- Ba3TiO5 (I4/mcm): SevenNet-0 (machine-learned potential) volume per atom 18.4 Å3/atom
- trigonal GaIn2P2As (P3m1): GGA-PBE volume per atom 25.5 Å3/atom
- tetragonal NdSn2Pb intermetallic (P4/mmm): PET-OMat-S (machine-learned potential) volume per atom 28.3 Å3/atom
- monoclinic Fe7Co5Ni2 intermetallic (P2/m), uniaxial strain ε = -2% along [001]: MACE-MPA-0 (machine-learned potential) volume per atom 11.6 Å3/atom
- hexagonal Cr3Mn3Ir2 intermetallic (P-6m2): r2SCAN+rVV10 volume per atom 11.7 Å3/atom
- orthorhombic hafnium vanadium silicide HfV2Si6 (C222): PET-OMAD-S (machine-learned potential) volume per atom 13.6 Å3/atom
- MoSi2-type CuHf2 (I4/mmm), ε_biax = -1.6% in the (001) plane: r²SCAN volume per atom 18.3 Å3/atom; vs experimental value: unstrained CuHf2 (I4/mmm): volume = 18.64 Å³/atom (diffraction)
- trigonal ordered Hf0.5Zr0.5N (P3m1): PET-OMat-S (machine-learned potential) volume per atom 11.9 Å3/atom
- trigonal yttrium scandium nitride YSc2N3 (P-3m1), ε_biax = -2% in the (10-10) plane: CHGNet 0.3.0 (machine-learned potential) volume per atom 12.4 Å3/atom
- zinc-blende HfC (F-43m): rev-vdW-DF2 volume per atom 15.6 Å3/atom
- trigonal Ga2In2Se3Te (P3m1), ε_biax = +0.5% in the (0001) plane: PET-OMat-S+D3(BJ) (machine-learned potential) volume per atom 28.5 Å3/atom
- trigonal Pb2GeS3 (P-3m1), ε_biax = +1.2% in the (0001) plane: SevenNet-l3i5 (machine-learned potential) volume per atom 25.0 Å3/atom
- hexagonal TaAl2 intermetallic (P6/mmm): SCAN volume per atom 15.8 Å3/atom
- SnSi3C4 (P-43m), +0.8% uniaxial strain along [111]: DFT-LDA volume per atom 11.4 Å3/atom
- tetragonal ordered GaP0.5Sb0.5 (P-4m2): GGA-PBE volume per atom 25.2 Å3/atom
- cubic perovskite HfSnO3, at p = 3 GPa: GGA-PBEsol volume per atom 13.5 Å3/atom
- tetragonal dicopper antimonide (P4/nmm): r²SCAN volume per atom 16.2 Å3/atom; vs experimental value: volume = 16.28 Å³/atom (diffraction)
- L12 Pt3Ni (Pm-3m), ε_biax = -3.6% in the (110) plane: MEAM (force field) volume per atom 13.8 Å3/atom
- rock-salt lanthanum phosphide (Fm-3m), ε_biax = +2.4% in the (001) plane: r²SCAN volume per atom 29.1 Å3/atom; vs experimental value: unstrained LaP (Fm-3m): volume = 27.18 Å³/atom (diffraction)
- trigonal scandium indium gallium oxide Sc2InGaO6 (P-3m1): MACE-MPA-0+D3(BJ) (machine-learned potential) volume per atom 12.4 Å3/atom
- cubic magnesium scandium oxide MgSc2O4 (Fd-3m): PET-MAD-S 1.6+D3(BJ) (machine-learned potential) volume per atom 11.8 Å3/atom
- pyrite-type RuS2 (Pa-3): SevenNet-l3i5 (machine-learned potential) volume per atom 15.1 Å3/atom; vs experimental value: volume = 14.72 Å³/atom (diffraction)
- orthorhombic Zn2Pb2TeSe3 (Fmm2): GGA-PBE volume per atom 32.6 Å3/atom
- orthorhombic VZrSiGe (Pmm2), at p = 5 GPa: PET-MAD-S 1.6 (machine-learned potential) volume per atom 15.7 Å3/atom